{"formula": "8H-carborundum", "xc": "WC", "calculated band gap [eV]": 1.68, "measured": "band gap 2.8 eV (8-layer polytype, optical)"}
{"formula": "SnGe", "sg": "F-43m", "case": "-3% biaxial strain in the (001) plane", "xc": "RPBE", "calculated band gap [eV]": 0.00}
{"formula": "TaKS3", "sg": "#160", "case": "under 2 GPa pressure", "xc": "AM05", "remark": "doubtful: the gap is so narrow that the bands may be crossed or inverted", "calculated band gap [eV]": 0.11}
{"formula": "Ga3LiNa2S3Se3", "sg": "#157", "case": "P31m configuration, 67% heteroatomic pairs", "xc": "PBE+D3", "calculated band gap [eV]": 0.95}
{"formula": "Sc3InN4", "sg": "#187", "xc": "HSEsol", "calculated band gap [eV]": 2.15}
{"formula": "elemental selenium", "sg": "#152", "xc": "PBE+D4", "calculated band gap [eV]": 0.43, "measured": "band gap 1.74 eV"}
{"formula": "B3 aluminum monophosphide", "case": "+1% (001) biaxial strain", "xc": "HSE06@PBE", "calculated band gap [eV]": 2.19, "measured": "unstrained AlP (zinc blende, F-43m): band gap 2.43 eV (298 K)"}
{"formula": "platinum disulphide", "sg": "#164", "case": "(0001) biaxial strain, ε∥ = +2%, ε⊥ = 0", "xc": "r2SCAN meta-GGA", "calculated band gap [eV]": 0.18, "measured": "unstrained PtS2 (P-3m1): band gap 0.95 eV"}